Ti5O9 (P1): calculated and measured properties

Volume. Calculations give 10.71 Å³/atom with r2SCAN+U. Experiment gives 10.55 Å³/atom (diffraction).